Crystal, Symmetry, experimental value, Method, Atomic volume [Å³/atom]
MoReBC, P3m1, -, DFT (r2SCAN), 10.5
Sc2ZrN3, P-3m1, -, DFT (r2SCAN), 11.6
NiAs-type magnesium sulphide, -, MgS (Fm-3m): volume = 17.61 Å³/atom (diffraction), DFT (r2SCAN), 17.7
Li2CuGe, Fm-3m, -, DFT (r2SCAN), 13.1